DFT (r2SCAN) run on CuHg2Te3 (Imm2), (010) surface finished: surface energy = 0.2 J/m2
the study of adsorption in HSE06+D4 (starting from r2SCAN's structures) run on (110) NbPt2 surface (Immm, no. 71) finished: adsorption energy of H by HSE06+D4 = -0.65 eV, adsorption energy of CO by HSE06+D4 = -1.82 eV, adsorption energy of H less that of CO by HSE06+D4 = 1.17 eV
r2SCAN+rVV10 run on Ni3Bi2S2 (C2/m, no. 12) finished: formation energy = -0.3 eV/atom
DFT (r2SCAN) run on Ba3Sr4O7 (Immm, no. 71) finished: density = 5.46 g/cm³, energy above competing phases = 36 meV/atom, cohesive energy = 5.22 eV/atom
DFT (r2SCAN) run on Hf2Fe3Ir (P6_3/mmc, no. 194) finished: bulk modulus = 181 GPa
DFT (r2SCAN) run on NaCu2O2 (Pnma) finished: largest atomic moment = 0.60 μB, magnetisation = 0.00 T, lead of parallel spins over the best other order = -5 meV per magnetic atom [measured: ordered moment = 0.64 μB (isostructural to LiCu2O2, for Cu, quoted from earlier work)]
DFT (r2SCAN) run on SrZrO3 (Pnma), element: Sr finished: mean screening shift of Sr 3d5/2 = 1.66 eV
G0W0 with spin-orbit coupling run on ZnBeGe2N4 (Pc, no. 7) finished: calculated band gap = 4.3 eV
r2SCAN+rVV10 run on HgCdSe2 (P-4m2, no. 115) finished: elongation of the equilibrium shape = 1.03
r2SCAN+U (on a learned potential's structures, which DFT didn't relax again where its forces were small, with any size correction from that potential's own relaxations) run on dolomite (CaMg(CO3)2) finished: migration barrier for interstitial Cu along the easiest path = 0.323 eV
DFT (r2SCAN) run on LuPt (Pnma) finished: volume = 21 Å³/atom
r2SCAN+rVV10 run on AgGaTe2 (P-4m2, no. 115) finished: bulk modulus = 49 GPa [measured: AgGaTe2 (I-42d): bulk modulus = 41.2 GPa (by x-ray diffraction under pressure, on a powder)]
DFT (r2SCAN) run on Mn3O5(OH) (Cm) finished: shear modulus = 70 GPa, Young's modulus = 183 GPa
r2SCAN+U run on Li23CuMn4Cl32 (C2/m, no. 12) (remark: the magnetic order is undecided) finished: magnetic moment = 0.0 μB/atom
hybrid DFT (HSE06) run on Pb8CrTi7O24 (Pm-3m, no. 221) finished: density = 8.41 g/cm³
derived from HSE06, and from the study of self-trapping (r2SCAN, with the carrier's self-interaction removed), with any spin-orbit correction run on Ba3Hf2O7 (I4/mmm, no. 139) finished: calculated band gap, with any spin-orbit shift, less the depth of the self-trapped hole's level = 3.71 eV
RPBE run on (010) Ag2CdGeSe4 surface (Pc, no. 7) (remark: relaxed again to a volume 10% larger than its try's) finished: adsorption energy of H by RPBE = 0.85 eV
DFT (r2SCAN) run on ringwoodite (Mg2SiO4), (310) surface finished: surface energy = 1.8 J/m2
DFT (r2SCAN) run on Gd3InN (Pm-3m, no. 221) finished: shear modulus = 60 GPa, Young's modulus = 146 GPa
DFT (r2SCAN) run on (100) monoclinic Mo9O26 surface (P2/c, no. 13) finished: surface energy = 1.0 J/m2
DFT (r2SCAN) run on ErNiIr (Imma), (110) surface, no spin finished: surface energy = 1.9 J/m2
r2SCAN+rVV10 run on (21-30) epsilon-TaN surface (P-62m, no. 189) finished: surface energy = 3.4 J/m2
r2SCAN+rVV10 run on Bi2In4S9 (P21/m) finished: density = 5.50 g/cm³, energy above competing phases = 4 meV/atom, cohesive energy = 3.56 eV/atom
hybrid DFT (HSE06) run on KBi5Nb4O18 (Cm, no. 8) finished: volume = 14 Å³/atom